Computed values

Within PBEsol, ferroelectric NaNO2 (uniaxial strain ε = -0.8% along [001]) (remark: without LO-TO splitting) is found to have a maximum zone-center phonon frequency (no LO-TO splitting) of 1344 cm-1. In experiments on unstrained NaNO2 (Imm2), the highest zone-centre phonon is 1327 cm⁻¹ (powder, Raman).
orthorhombic TiVO4 in Cmmm (biaxially strained by +1% in the (010) plane, cell otherwise fixed) was studied in PBEsol+U, where its max. atomic spin moment m_s equals 1.037 μB.
tetragonal BiCuSeO in P4/nmm (pressure: 4 GPa) was studied in LDA (remark: without LO-TO splitting), where its maximum zone-center phonon frequency (no LO-TO splitting) equals 457 cm-1.
monoclinic ordered Sc0.75Al0.25N in P21/m ((001) biaxial strain, ε = -2.4%) was studied in r2SCAN, where its energy difference ΔE with respect to the unstrained lattice equals 22.11 meV per atom and its mean in-plane stress σ_∥ (positive = tensile) equals -13.99 GPa.
layered LiCoO2 ((11-20) biaxial strain, ε = -1.5%) was studied in BLYP (remark: doubtful), where its directionally averaged hole effective mass (harmonic mean) equals 4.195 mₑ.
Within PBE, Ni in Fm-3m is found to have a Debye characteristic temperature from elastic data of 483.9 K. When it is measured, the Debye temperature is 472 K (single crystal, from elastic constants, from low-temperature single-crystal elastic constants).
Within PBE, ZrPt2NiGe4 in Pm (+1% uniaxial strain along [010]) is found to have an atomic volume of 17.3 Å³ per atom.
Within PET-OMat-S+D3(BJ) (machine-learned potential), trigonal MgS in P3m1 is found to have an atomic volume of 22.2 Å³ per atom. Experiment gives MgS (Fm-3m) a volume of 17.61 Å³/atom (diffraction).
rhombohedral Mn3Fe8Co in R32 was studied in PET-OMat-S (machine-learned potential), where its enthalpy of formation equals 0.04 eV/atom.
orthorhombic HfGe2SiO8 in Cmm2 was studied in PBEsol, where its conduction-band effective mass equals 0.34 mₑ.
Within SevenNet-l3i5 (machine-learned potential), trigonal La2ScIn9 in P-3m1 is found to have a single-crystal elastic constant C44 of 12.12 GPa.
orthorhombic GaB5N3P3 in Amm2 was studied in LDA, where its theoretical smallest direct gap equals 0.395 eV.
HfZrTi2O8 in Cm was studied in r2SCAN, where its atomic volume equals 13.3 Å³ per atom.
Within PBE, orthorhombic TiTaNb5Ru7 in Amm2 (uniaxial strain ε = +1% along [100]) is found to have a theoretical bandgap energy of 0.00 eV.
tetragonal La4MnFe3Si4 in P-4m2 ((110) biaxial strain, ε = +4.5%) was studied in PBEsol, where its atomic volume equals 20.7 Å³ per atom.
Within HSE06@PBE, YLuAl2O6 in P-3m1 is found to have a theoretical smallest direct gap of 5.687 eV.
Within LDA, orthorhombic BiSeCl in Pnma is found to have an atomic volume of 26.2 Å³ per atom.
MoMn in R-3m was studied in PBEsol (remark: not the ground state), where its enthalpy of formation equals 0.36 eV/atom.
Within PBEsol, Ti2AlN MAX phase is found to have a cell parameter a of 2.965 Å, a lattice parameter c of 13.53 Å, a crystal density of 4.411 g/cm^3 and an average nearest-neighbour interatomic distance of 2.250 Å. Measurements on Ti2AlN (P63/mmc) find a = 2.991 Å (hexagonal H phase) and a density of 4.3 g/cm³ (hexagonal H phase, calculated from lattice parameters).
Within r2SCAN, Cs3B2V3O12 in P-62m is found to have a max. atomic spin moment m_s of 0.000 μB.
Within MACE-MPA-0 (machine-learned potential), tetragonal TlLiI2 in P4/mmm is found to have an atomic volume of 34.4 Å³ per atom.
wurtzite CdSe in P63mc (+0.75% biaxial strain in the (0001) plane) was studied in SevenNet-0+D3(BJ) (machine-learned potential), where its energy difference ΔE with respect to the unstrained lattice equals 0.730 meV per atom and its mean in-plane stress σ_∥ (positive = tensile) equals 0.534 GPa.
Pb4Sn3Se7 in R-3m (R-3m order with 14% unlike pairs) was studied in MACE-MPA-0 (machine-learned potential), where its atomic volume equals 29.1 Å³ per atom.
Within PET-OMAD-S (machine-learned potential), monoclinic Ta2WC3 in C2/m is found to have an incompressibility of 327 GPa.